Computed values

copper zinc oxide (Cu$_{2}$ZnO$_{4}$) (I4$_{1}$/amd, No. 141)
functional: r2SCAN+U
computed band-gap energy: 0.89 eV

CsCl-type SmCd
functional: r2SCAN
remark: 4f moments left out
net spin moment: 0.24 μ_B/atom
lab value: saturation moment per atom = 0.025 μB (polycrystal, 77 K, magnetization)

TiV2N (P4/nmm)
functional: r2SCAN
heat of formation: -1.01 eV/atom

La$_{2}$Te$_{2}$S (Cmc2$_{1}$, No. 36)
functional: G0W0@r2SCAN
computed difference between the direct and fundamental G0W0 band gaps without excitonic effects: 0.03 eV